Be3Ga (P-6m2) was studied in DFT (PBE) (remark: doubtful), where its average band velocity magnitude at E_F equals 11.70 10⁵ m/s. Within DFT-LDA, PbSiPAs (R3m, No. 160) is found to have an average band velocity magnitude at E_F of 10.77 10⁵ m/s. CrHfN2 (P-6m2, No. 187) was studied in DFT (PBEsol) (remark: doubtful), where its average band velocity magnitude at E_F equals 2.673 10⁵ m/s. Within DFT (PBE), hafnium nitride (P63/mmc, No. 194) (remark: doubtful) is found to have an average band velocity magnitude at E_F of 4.991 10⁵ m/s. calcium trisulfide (Pmm2, No. 25) (pressurized to 2 GPa) was studied in DFT (PBE), where its average band velocity magnitude at E_F equals 13.23 10⁵ m/s. WSTe (P3m1, No. 156) (cell parameters taken from HfSTe) was studied in PBE+rVV10L, where its average band velocity magnitude at E_F equals 1.538 10⁵ m/s. SnZnS2 (P4mm, No. 99) (pressurized to 1 GPa) was studied in rev-vdW-DF2, where its average band velocity magnitude at E_F equals 4.576 10⁵ m/s. Within LAK, NiCoW2 (P4/mmm, No. 123) (remark: not the ground state; doubtful) is found to have an average band velocity magnitude at E_F of 3.647 10⁵ m/s. Tl (Im-3m) was studied in vdW-DF-cx, where its average band velocity magnitude at E_F equals 13.28 10⁵ m/s, its G_Hill equals 7.15 GPa, its Hill-averaged Young's modulus equals 20.11 GPa, its elastic stiffness constant C11 equals 39.78 GPa, its elastic stiffness constant C12 equals 34.09 GPa and its elastic stiffness constant C44 equals 13.00 GPa. When Tl (Im-3m) is measured, the C11 is 43 GPa (at 523 K, by inelastic neutron scattering), the C12 is 39 GPa (at 523 K, by inelastic neutron scattering) and the C44 is 12 GPa (at 523 K, by inelastic neutron scattering). When Tl (P63/mmc) is measured, the shear modulus is 2.67 GPa. When Tl (hexagonal, P63/mmc) is measured, the Young's modulus is 8.1 GPa. Within MS2, HfZrN2 (P-6m2) (remark: doubtful) is found to have an average band velocity magnitude at E_F of 4.746 10⁵ m/s. Within WC, niobium phosphide (P63mc, No. 186) is found to have an average band velocity magnitude at E_F of 2.562 10⁵ m/s. RuAg2 (Fm-3m) was studied in LAK (remark: doubtful), where its average band velocity magnitude at E_F equals 3.360 10⁵ m/s. Within AM05, Sb (Pm-3m) is found to have an average band velocity magnitude at E_F of 16.21 10⁵ m/s, a G_Hill of 23.63 GPa, a Hill-averaged Young's modulus of 63.07 GPa, an elastic stiffness constant C11 of 156.4 GPa, an elastic stiffness constant C12 of 16.97 GPa and an elastic stiffness constant C44 of 9.08 GPa. When Sb (R-3m) is measured, the Young's modulus is 77.8 GPa. When Sb (trigonal, R-3m) is measured, the shear modulus is 20 GPa. rocksalt cadmium selenide was studied in WC+SOC, where its average band velocity magnitude at E_F equals 4.251 10⁵ m/s. AuCu3-type Sn3Y (ε_[111] = -3.6%, uniaxial) was studied in r2SCAN meta-GGA, where its average band velocity magnitude at E_F equals 7.411 10⁵ m/s, its E_strain equals 7.083 meV/atom and its uniaxial tensile stress (negative in compression) equals -2.575 GPa. Within PBEsol+SOC, AuInSb2 (C2/m, No. 12) (remark: doubtful) is found to have an average band velocity magnitude at E_F of 8.121 10⁵ m/s. SnTe (R-3m) (on the lattice of PtTe) was studied in PBE+D3(BJ), where its average band velocity magnitude at E_F equals 7.627 10⁵ m/s. Within DFT-LDA, SiGe (P63/mmc) is found to have an average band velocity magnitude at E_F of 11.88 10⁵ m/s and a relative total energy (I-4m2 phase taken as zero) of 47.25 meV/atom. Co2FeAl (Fm-3m) was studied in LAK, where its average band velocity magnitude at E_F equals 5.575 10⁵ m/s and its largest local spin magnetic moment μ_spin equals 2.957 μB. As measured, CoFe0.5Al0.5 (Pm-3m) has an ordered moment of 2.68 μB (film, 10 nm, for Fe, 300 K, XMCD sum rules). Within WC, bismuth antimonide (P4/mmm, No. 123) (initial structure: P4/mmm) (remark: doubtful) is found to have an average band velocity magnitude at E_F of 12.85 10⁵ m/s. fcc magnesium was studied in DFT (PBEsol) (remark: doubtful), where its average band velocity magnitude at E_F equals 11.38 10⁵ m/s and its relative total energy (P63/mmc phase taken as zero) equals -2.35 meV/atom. AlRh2Ir (P4/mmm, No. 123) was studied in DFT-LDA, where its average band velocity magnitude at E_F equals 3.668 10⁵ m/s. CoNiO2 (R-3m, No. 166) was studied in DFT (PBEsol), where its average band velocity magnitude at E_F equals 2.290 10⁵ m/s. Within DFT-LDA, α-manganese telluride (P63/mmc, No. 194) (ε_[0001] = -3%, uniaxial) is found to have an average band velocity magnitude at E_F of 2.948 10⁵ m/s and a largest local spin magnetic moment μ_spin of 3.712 μB. In experiments on unstrained MnTe (NiAs type, P63/mmc), the ordered moment is 5 μB (for Mn). CuAl (R-3m, No. 166) (biaxial ε_∥ = -0.5%, (10-10) plane) was studied in r2SCAN meta-GGA (remark: doubtful), where its average band velocity magnitude at E_F equals 8.066 10⁵ m/s. Within DFT (PBEsol), ScGdTe2 (R-3m, No. 166) is found to have an average band velocity magnitude at E_F of 3.001 10⁵ m/s and a largest local spin magnetic moment μ_spin of 6.676 μB. Within DFT (PBEsol), YbSi (Cmcm, No. 63) (remark: doubtful) is found to have an average band velocity magnitude at E_F of 1.082 10⁵ m/s. CrB-type CaSi (Cmcm) (at 8 GPa) was studied in DFT-LDA (remark: doubtful), where its average band velocity magnitude at E_F equals 3.366 10⁵ m/s. Pt2CuAl (P4/mmm) (+3.6% uniaxial strain along [001]) was studied in r2SCAN+rVV10 (remark: doubtful), where its average band velocity magnitude at E_F equals 5.756 10⁵ m/s. hcp nickel was studied in DFT (PBEsol) (remark: doubtful), where its average band velocity magnitude at E_F equals 2.020 10⁵ m/s, its Poisson's ratio ν_H in the Hill approximation equals 0.326 and its v_L (polycrystal) equals 6.119 km s⁻¹. As measured, Ni (Fm-3m) has a longitudinal speed of sound of 5.63 km/s (293 K, isotropic solid). As measured, Ni (fcc, Fm-3m) has a Poisson's ratio of 0.31 (298 K). Within DFT (PBEsol), L11 NiCu (R-3m) is found to have an average band velocity magnitude at E_F of 3.330 10⁵ m/s and a largest local spin magnetic moment μ_spin of 0.000 μB. Within DFT-LDA, EuGe2 (P6/mmm) (+2% biaxial strain in the (0001) plane) is found to have an average band velocity magnitude at E_F of 3.097 10⁵ m/s, a largest local spin magnetic moment μ_spin of 6.496 μB, an E_strain of 8.096 meV/atom and a direction-averaged in-plane stress σ_ip (positive for tension) of 3.127 GPa.